Q: What does WC give for ordered Cd₀.₆Zn₀.₄Se₀.₄Te₀.₆ (R3m) (+6.75% shear strain between [1-100] and [0001])?
A: The hole eff. mass (directional harmonic avg.) is 0.233 m_e.

Task: estimate the BLYP result for CsKOsO4 (I-4).
Answer: B0 15 GPa

Task: estimate the DFT (r2SCAN) result for Cu₄LiAl (C2/m).
Answer: lowest zone-centre optic mode frequency (negative when imaginary) 122.7 cm⁻¹

In experiments on unstrained C2H10N2O5 (P21212), the volume is 8.30 Å³/atom (diffraction).
Q: What does HSE06+D3 give for oxammite (C₂H₁₀N₂O₅) (+2.4% biaxial strain in the (100) plane)?
A: The volume is 8.1 Å³ per atom.

Task: estimate the PET-OMat-S (machine-learned potential) result for LaY₂Co₄Ga₂ (C2/m).
Answer: shear modulus (VRH average) 33.87 GPa, VRH-averaged elastic modulus E 90.53 GPa, Voigt-Reuss-Hill Poisson ratio ν_VRH 0.336, longitudinal wave velocity of the polycrystalline aggregate 4.434 km/s, vt (polycrystal) 2.202 km/s and Debye temperature from elastic constants 279.3 K

Q: What does DFT (PBEsol) give for La2Y2In2O (I4/mmm)?
A: The stiffness matrix element C33 is 103.6 GPa, the stiffness matrix element C44 is 19.34 GPa, the Voigt-Reuss-Hill Poisson ratio ν_VRH is 0.287, the longitudinal wave velocity of the polycrystalline aggregate is 4.137 km/s, the vt (polycrystal) is 2.261 km/s and the Debye temperature from elastic constants is 252.3 K.

Task: estimate the rev-vdW-DF2 result for Sn₂PtTe₆ (P-3m1) (-3.6% biaxial strain in the (10-10) plane).
Answer: volume 28.1 Å³ per atom

Q: What does EAM (force field) give for TiAu₄ (I4/m) (-2% biaxial strain in the (001) plane)?
A: The volume is 17.3 Å³ per atom.

Q: What does MACE-MPA-0 (machine-learned potential) give for YSeS (Cm) (remark: without LO-TO splitting)?
A: The highest Γ-point phonon frequency is 361 cm⁻¹.

Task: estimate the DFT (PBEsol) result for TaFe6Ga (P4/mmm).
Answer: electronic density of states near the Fermi level (within about 0.2 eV) 0.754 states/eV per atom, spin polarization near the Fermi level -46.10 % and largest local magnetic moment (spin contribution) 2.087 Bohr magnetons

Q: What does DFT (r2SCAN) give for La2PtAs2 (P63/mmc)?
A: The electronic density of states near the Fermi level (within about 0.2 eV) is 0.151 states/eV per atom.

Task: estimate the GFN1-xTB (tight binding) result for NbW₃S₄Se₄ (P-6m2) (-3% biaxial strain in the (0001) plane).
Answer: calculated electronic band gap 0.00 eV

Q: What does HSE12s give for Rh₂Al₃ (I4/mmm)?
A: The calculated electronic band gap is 0.00 eV.

Q: What does DFT (PBEsol) give for Mg₃GeS₂Se₂ (Cmmm)?
A: The conduction-band effective mass is 0.26 m_e.

Task: estimate the SCAN+rVV10 result for Ni₂CoAl₃ (P4/mmm).
Answer: electronic density of states near the Fermi level (within about 0.2 eV) 0.420 states/eV per atom

Task: estimate the rSCAN result for ordered Mg₂Sn₀.₅Si₀.₅O₄ (P3m1) (remark: doubtful: it includes the strain energy of another functional's geometry).
Answer: formation energy -2.64 eV per atom